Simulation summary

We ran r2SCAN+rVV10 on TaVIr2O8 (space group Immm) (-1% biaxial strain in the (001) plane) and found that its density of states within about 0.4 eV of the Fermi energy is 0.302 states/eV per atom, its spin polarization near the Fermi level is 23.54 % and its maximum atom-resolved spin moment is 1.026 μ_B.
When zinc-blende AlP ((111) in-plane biaxial strain of -3%) is calculated with r2SCAN meta-GGA, the a-axis length is 5.400 Å, the density ρ is 2.448 g/cm³, the average nearest-neighbor distance is 2.330 Å, the minimum distance from Al to its nearest neighbors is 2.330 Å, the maximum first-shell bond length around aluminum is 2.365 Å and the lattice strain perpendicular to the (111) planes is 1.614 %. When unstrained AlP (cubic, F-43m) is measured, a = 5.46 Å and the density is 2.4 g/cm³ (300 K).
We ran r2SCAN+SOC on Cu2Se3SnTeZn (space group Cm, #8) and found that its density of states within about 0.2 eV of the Fermi energy is 0.038 states/eV per atom.
We ran LAK on MnP-type NiSi (space group Pnma) (+4.5% biaxial strain in the (001) plane) and found that its volume per atom is 12.7 Å^3/atom. Measurements on unstrained NiSi (Pnma) find a volume of 12.09 Å³/atom (diffraction).